Formula	Space group	System	Method	Remark	Result	lab value
CsBi3Se5	Pnma	-	r2SCAN+D4	-	computed band gap 1.27 eV	-
Li2EuGeS4	I-42m	-	vdW-DF2	-	spin moment of europium 6.81 Bohr magnetons	-
tungsten ditelluride	Pmn21	-	r2SCAN-L	the same as without the splitting, since it is a metal in r²SCAN-L	highest zone-centre mode frequency (LO/TO splitting included) 234 cm^-1	-
Ba5In4Te4S7	Imm2	-	r2SCAN+rVV10	-	computed min. direct gap 1.66 eV	band gap = 2.13 eV (optical absorption edge)
mullite-type BiMn2O5	-	-	HSE06+D3	-	volume 11.3 Å3/atom	volume = 11.59 Å³/atom (diffraction)
CaTi2O4-type magnesium chromite	-	-	DFT (r2SCAN)	-	cohesive energy 5.40 eV per atom	-
Re2C	P63/mmc	-	r2SCAN+D3	-	elastic tensor component C33 1015 GPa; elastic tensor component C44 273 GPa; elastic tensor component C66 272 GPa	-
Cs2Sb	Pnma	-	hybrid DFT (HSE06)	-	length of lattice vector a 16.524 Å; b-axis length 6.487 Å; unit cell dimension c 11.177 Å	a = 15.985, b = 6.319, c = 10.995 Å (diffraction, on the paper's own axes)
Ce3Ga3Ge2O10S3	P-62c	on the r2SCAN structure	PBE0	-	computed band gap 3.92 eV	-
CsDyCdSe3	Cmcm	-	B3LYP	-	volume 34.4 Å3/atom	volume = 31.00 Å³/atom (153 K, diffraction)
hexagonal Na3Sb	P63/mmc	-	DFT (PBE)	-	E_f -0.44 eV per atom	formation enthalpy = -212.5 kJ/mol (solution calorimetry in 1 M HCl)
tetragonal LaOCl	P4/nmm	-	DFT (r2SCAN)	-	cohesive energy 6.19 eV per atom	-